{"formula": "Be2 Te3 Zn1", "sg": "Imm2", "case": "temperature: 300", "xc": "r2SCAN+rVV10", "phonon thermal conductivity along the c axis at 300 K from r2SCAN Boltzmann transport calculations [W/(m K)]": 19.69}
{"formula": "Cs2 O4 Te1", "sg": "Pnma", "xc": "r2SCAN+rVV10", "compression modulus [GPa]": 25}
{"formula": "Hf1 O6 Si2", "sg": "C2/c", "xc": "HSE06", "calculated Eg (direct) [eV]": 7.52}
{"formula": "C1 W2", "sg": "P-31m", "xc": "PBEsol", "enthalpy of formation [eV atom⁻¹]": -0.1, "expt.": "C1 W2 (P-3m1): formation enthalpy -26.4 kJ/mol (298 K)"}
{"formula": "Ag1 Ba1 O8 S2", "sg": "C2/m", "xc": "r2SCAN", "largest local moment [μ_B]": 0.48, "spontaneous magnetization [T]": 0.00, "E(lowest non-FM order) − E(FM) [meV per magnetic atom]": -32}
{"formula": "Sc4TaN5", "sg": "Immm", "xc": "the Boltzmann equation for a metal (on r2SCAN's electron-phonon coupling, with PBEsol's spin-orbit correction)", "electron MFP at 300 K (r²SCAN, incl. SOC correction if any) [nm]": 5.1, "ρph(300 K) [μΩ·cm]": 48.06, "r2SCAN resistivity of a square wire of width 8 nm at 300 K, including any spin-orbit correction [μΩ·cm]": 37.7, "electron Drude lifetime τD at T = 300 K from r2SCAN, with spin–orbit correction if any [fs]": 5.1, "ρ_max/ρ_min over directions (r2SCAN, SOC-corrected where applicable)": 3.72, "phonon-limited resistivity at 300 K along the most conductive direction (r2SCAN, with any spin-orbit correction) [μΩ·cm]": 30.86}
{"formula": "As2 Fe3 Li5 O10", "sg": "P1", "xc": "r2SCAN+U", "modulus of rigidity [GPa]": 55, "elastic modulus [GPa]": 140}
{"formula": "hcp Hf", "xc": "time-dependent r2SCAN", "energy of the dominant peak in the electron energy-loss spectrum from time-dependent DFT [eV]": 18.1}
{"formula": "α-GaGeTe", "xc": "r2SCAN", "compression modulus [GPa]": 24}
{"formula": "Ag1 In3 Zr4", "sg": "I4/mmm", "xc": "r2SCAN, with independent particles", "365 nm k value of the film": 2.43, "refractive index n of the film at 365 nm": 2.58}
{"formula": "Cu1 S1 Sc1 Se1", "sg": "P3m1", "xc": "r2SCAN", "net spin moment [Bohr magnetons per atom]": 0.0}
{"formula": "Al1 Cs1 O2", "sg": "Fd-3m", "xc": "r2SCAN", "cell volume per atom [A^3/atom]": 17, "expt.": "volume 16.60 Å³/atom (diffraction)"}
{"formula": "Mo1 N4 Sr3", "sg": "C2/c", "xc": "DD-r2SCANH with spin-orbit coupling", "DD-r²SCANH Eg(min. direct) − Eg(fundamental) [eV]": 0.00}
{"formula": "Mg3 S2 Se1", "sg": "Cc", "xc": "r2SCAN+rVV10", "enthalpy of formation [eV atom⁻¹]": -1.6}
{"formula": "ordered In0.75Al0.25N", "sg": "Cm", "xc": "r2SCAN+rVV10", "cell volume per atom [A^3/atom]": 14}
{"formula": "CaB2O4(I)", "xc": "r2SCAN", "lattice thermal conductivity along the a axis at 300 K from the Boltzmann transport equation with r2SCAN [W/(m K)]": 2.58, "lattice thermal conductivity along the b axis at 300 K (BTE, r2SCAN) [W/(m K)]": 8.45, "phonon thermal conductivity along the c axis at 300 K from r2SCAN Boltzmann transport calculations [W/(m K)]": 2.23, "phonon MFP at 50% of cumulative κL at 300 K from the Boltzmann transport equation with r2SCAN [nm]": 5.0, "Tr(κL)/3 of the isotopically pure material at 300 K (BTE, r2SCAN functional) [W/(m K)]": 4.71, "four-phonon scattering fraction for heat-carrying modes at 300 K from the Boltzmann transport equation with r2SCAN [%]": 18.6}